[DFT-PBEsol] hexagonal trisodium antimonide [No. 194], -2% (0001) biaxial strain: theoretical E_g = 0.47 eV [experiment: Na3Sb (hexagonal, P63/mmc): band gap 1.1 eV (n-type photocathode)]
[PBE0@PBE] tetragonal Ga2InN3 [No. 119]: theoretical E_g = 2.37 eV
[HSE06+D3(BJ)] cubic Li8SeO3 [No. 221]: theoretical E_g = 4.04 eV
[RPBE] trigonal ordered Sn0.25Si0.75 [No. 156], -2.4% (0001) biaxial strain: theoretical E_g = 0.00 eV
[HSE06@PBE] vacancy-ordered double perovskite Rb2SnBr6 [Fm-3m]: theoretical E_g = 2.30 eV
[HSE06+D3(BJ)] cubic BAs [F-43m], +3% biaxial strain in the (001) plane, other dimensions held: theoretical E_g = 1.47 eV [experiment: unstrained BAs (cubic (zinc blende), F-43m): band gap 1.82 eV (single crystal, 300 K, UV-visible absorption)]
[DFT-PBEsol] cubic HfNb3C4 [No. 221]: theoretical E_g = 0.00 eV
[DFT-PBEsol] cubic RhGa3 [No. 221], lattice fixed to that of RhAl3: theoretical E_g = 0.00 eV